Computed values

NbNi2Ge2 (I4/mmm)
functional: GGA-PBEsol
enthalpy of formation: -0.32 eV per atom

Cr5CuSe8 (F-43m), (001) in-plane biaxial strain of +2.4%
functional: WC
average DOS within approximately ±0.4 eV of the Fermi level: 0.297 states/eV per atom
spin polarization ratio near the Fermi energy: 90.98 %
highest spin moment of any atom: 3.482 μB

Cu2AuS2 (I4/mmm), with the lattice vectors of AuAg2S2
functional: vdW-DF
average DOS within approximately ±0.2 eV of the Fermi level: 0.330 states/eV per atom

ZrRu2N (P4/nmm)
functional: PET-OMat-S (machine-learned potential)
lowest optical-branch frequency at the BZ center (negative for an imaginary mode): 76.49 cm^-1

Al2Cu2AgNi3 (Pmmm), with the lattice vectors of Pt3AgCu2Al2
functional: rMGGAC
average DOS within approximately ±0.2 eV of the Fermi level: 0.486 states/eV per atom

HfRhIn5 (P4/mmm)
functional: r²SCAN
remark: without LO-TO splitting
highest phonon wavenumber at q = 0 (without LO–TO splitting): 197 cm^-1

ordered BaMg0.75Zn0.25 (P4/mmm), (001) in-plane biaxial strain of +1.2%
functional: LDA
average DOS within approximately ±0.2 eV of the Fermi level: 0.814 states/eV per atom
E_strain: 1.066 meV per atom
mean in-plane stress σ_∥ (positive = tensile): 0.322 GPa

ordered Sn0.25Ge0.5Si0.25C (Ama2)
functional: GFN1-xTB (tight binding)
mean atomic volume: 12.2 Å³ per atom

Cu6GdLaCa (P6/mmm)
functional: PET-OMat-S (machine-learned potential)
G_H: 17.52 GPa
Young's modulus (Voigt–Reuss–Hill average): 47.96 GPa
highest zone-center phonon frequency of the computed cell: 217.3 cm^-1
E − E(P-6m2 ordering): 0.633 meV per atom
polycrystalline Poisson's ratio ν (Hill average): 0.368
polycrystalline longitudinal elastic wave velocity v_l: 3.548 km/s

Al2CrZr3C2 (P3m1)
functional: HSEsol
average DOS within approximately ±0.2 eV of the Fermi level: 0.229 states/eV per atom
spin polarization ratio near the Fermi energy: -5.69 %
highest spin moment of any atom: 2.446 μB

AgMn2Ta3 (P4/mmm)
functional: GGA-PBEsol
mean atomic volume: 15.0 Å³ per atom

Mn2CaCs2Te4 (C2/m), ε_biax = +2.4% in the (010) plane, all other strains zero
functional: GGA-PBEsol
computed lowest direct band-gap energy E_dir: 1.224 eV

ScBN2 (Pmma), with the lattice vectors of AlBN2
functional: r²SCAN+rVV10
nearest-neighbor distance averaged over all atoms: 1.498 Å
average distance from the Sc site to its 3 nearest neighbors: 1.837 Å

Sn3CdO4 (P4mm)
functional: rev-vdW-DF2
mass per unit volume: 6.127 g/cm3
nearest-neighbor distance averaged over all atoms: 2.230 Å
a: 3.920 Å
c-axis length: 9.393 Å
average distance from the Cd site to its 4 nearest neighbors: 2.206 Å

Ti8C2N3 (C2/m)
functional: SCAN
remark: doubtful: it includes the strain energy of another functional's geometry
enthalpy of formation: -1.36 eV per atom

C11H7N (P2_1), under an applied pressure of 6 GPa
functional: optB86b-vdW
computed lowest direct band-gap energy E_dir: 2.351 eV

Zn5RuSc (P4/mmm), with the lattice vectors of ScRuAl5
functional: HSE
average DOS within approximately ±0.2 eV of the Fermi level: 0.510 states/eV per atom
C11: 113.5 GPa
C12: 51.62 GPa
C13: 92.85 GPa
C33: 87.02 GPa
C44: 56.99 GPa

Ba2AsH (P4/nmm)
functional: GGA-PBEsol
computed lowest direct band-gap energy E_dir: 0.569 eV

SnV2TiS8 (P2/m)
functional: rVV10
average DOS within approximately ±0.4 eV of the Fermi level: 0.542 states/eV per atom
spin polarization ratio near the Fermi energy: 62.65 %
G_H: 24.12 GPa
Young's modulus (Voigt–Reuss–Hill average): 60.86 GPa
highest spin moment of any atom: 1.050 μB
polycrystalline Poisson's ratio ν (Hill average): 0.262

Ag4Si2TeSe5 (Cm)
functional: OFR2
remark: doubtful: it includes the strain energy of another functional's geometry
enthalpy of formation: -0.21 eV per atom

MoReO6 (P4/mmm)
functional: SevenNet-l3i5 (machine-learned potential)
C44: 54.12 GPa
polycrystalline Poisson's ratio ν (Hill average): 0.283
polycrystalline longitudinal elastic wave velocity v_l: 7.917 km/s
transverse acoustic velocity v_T in polycrystalline form: 4.353 km/s
Debye temperature Θ_D from the average sound velocity: 601.1 K

Pt3Ge (I4/mcm), at 3 GPa
functional: OFR2
computed energy gap: 0.00 eV

Pd3PtGe2 (P-6m2)
functional: r²SCAN
average DOS within approximately ±0.2 eV of the Fermi level: 0.448 states/eV per atom

TaVS4 (P2/c)
functional: r²SCAN
average DOS within approximately ±0.4 eV of the Fermi level: 0.622 states/eV per atom

NiCaO2 (P4/mmm)
functional: r²SCAN-L
remark: doubtful
average Fermi velocity: 2.337 10⁵ m/s
highest spin moment of any atom: 0.322 μB

Ti3Si (Pmmn)
functional: rSCAN
computed energy gap: 0.00 eV

ordered Sr0.5Ca0.5Y2O4 (F-43m), ε_biax = -2.4% in the (001) plane, all other strains zero
functional: HSE
computed energy gap: 5.76 eV

C24H16S2 (P2_1/c), under an applied pressure of 1.5 GPa
functional: r²SCAN+D3(BJ)-ATM
computed energy gap: 1.75 eV

CrZrHf2N4 (Pmmm)
functional: HSE
polycrystalline longitudinal elastic wave velocity v_l: 6.818 km/s
transverse acoustic velocity v_T in polycrystalline form: 4.088 km/s
Debye temperature Θ_D from the average sound velocity: 602.4 K

ZrSe2O6 (P-3m1), +3% biaxial strain in the (0001) plane
functional: HSE06+D3
remark: doubtful: it relaxed to a cell whose proportions differ from the given one's by over 8%
computed energy gap: 5.34 eV

ordered YLiSe0.75S0.25Te (Pm)
functional: PET-MAD-S 1.6 (machine-learned potential)
lowest optical-branch frequency at the BZ center (negative for an imaginary mode): 40.37 cm^-1

MnCoGe (Pnma)
functional: LDA
average DOS within approximately ±0.4 eV of the Fermi level: 0.797 states/eV per atom
spin polarization ratio near the Fermi energy: -21.04 %
highest spin moment of any atom: 2.801 μB
measured: ordered moment 3.54 μB (for Mn, 1.2 K, neutron powder diffraction)